Simulation summary

Compound; Symmetry; Theory; Result; experiment
CsGdHgSe₃; Cmcm, no. 63; PBE; spin moment of Gd 6.89 μB; -
C14 GdRu₂; -; vdW-DF2; "spin moment of Gd 6.99 μB; spin moment of Ru 0.18 μB"; -
Ba₃Gd₂P₄S₁₆; Pbcn, no. 60; BLYP; spin moment of Gd 6.89 μB; -
CsGdZnTe3; Cmcm; vdW-DF3-opt2; spin moment of Gd 6.89 μB; -
GdVO₄; I4₁/amd, no. 141; r²SCAN; spin moment of Gd 6.88 μB; -
GdN; Fm-3m; r²SCAN; spin moment of Gd 6.90 μB; GdN (Fm-3m): ordered moment = 7 μB (film, 79.4 nm, for Gd, SQUID saturation magnetisation)
perovskite GdMnO₃; -; r²SCAN; "spin moment of Gd 6.85 μB; spin moment of Mn 3.27 μB"; -
GdRh; Pm-3m; r²SCAN+D3; "spin moment of Gd 7.08 μB; spin moment of Rh 0.33 μB"; -
huntite-type GdFe₃(BO₃)₄; -; rVV10; "spin moment of Gd 6.81 μB; spin moment of Fe 3.76 μB"; -
GdAgGe; P-62m; RPBE; spin moment of Gd 6.98 μB; -
GdPt; Pnma; vdW-DF3-opt2; spin moment of Gd 6.96 μB; -
orthorhombic GdFeO₃; -; BEEF-vdW; "spin moment of Gd 6.82 μB; spin moment of Fe 3.64 μB"; -
GdAg₂; I4/mmm, no. 139; HSE06; spin moment of Gd 7.14 μB; -
CsGdCdSe₃; Cmcm, no. 63; r²SCAN; spin moment of Gd 6.99 μB; -
rocksalt GdAs; -; optB88-vdW; spin moment of Gd 6.93 μB; -
GdNi; Cmcm, no. 63; revPBE+D3; "spin moment of Gd 6.97 μB; spin moment of Ni 0.04 μB"; ordered moment = 0.11 μB (orthorhombic CrB type, for Ni, 25 K, Ni L2)
hcp Gd; P6₃/mmc, no. 194; revPBE+D3; spin moment of Gd 7.25 μB; ordered moment = 6.44 μB (single crystal, for Gd, local 4f moment by spin density integration, below saturation at unstated measurement temperature, excludes conduction electron polarization, polarized neutron diffraction)
C15 GdIr₂; -; HSE06+D3; spin moment of Gd 7.13 μB; -
K₃GdF₆; P2₁/c, no. 14; rVV10; spin moment of Gd 6.78 μB; -
Gd₅Si₃; P6₃/mcm, no. 193; revPBE+D3; spin moment of Gd 7.17 μB; -
Gd₄GaSbS₉; Aea2, no. 41; r²SCAN+D4; spin moment of Gd 6.97 μB; -
Gd₂O₃; Ia3̄, no. 206; r²SCANh; spin moment of Gd 6.88 μB; -
scheelite-type LiGdF₄; -; r²SCAN0; spin moment of Gd 6.90 μB; -
GdSi; Pnma, no. 62; PBE; spin moment of Gd 7.05 μB; -